Calculated properties

## PbFCl-type PbFI
DFT-LDA results
remark: doubtful: it relaxed to a cell whose proportions differ from the given one's by over 8%
average volume per atom: 24.7 A^3/atom
experiment: volume 26.33 Å³/atom (293 K, diffraction)

## PtSn4 (space group #68), uniaxial strain ∥ [001]: -3%
r²SCAN results
average volume per atom: 23.7 A^3/atom
experiment: unstrained PtSn4 (Ccce): volume 23.39 Å³/atom (diffraction)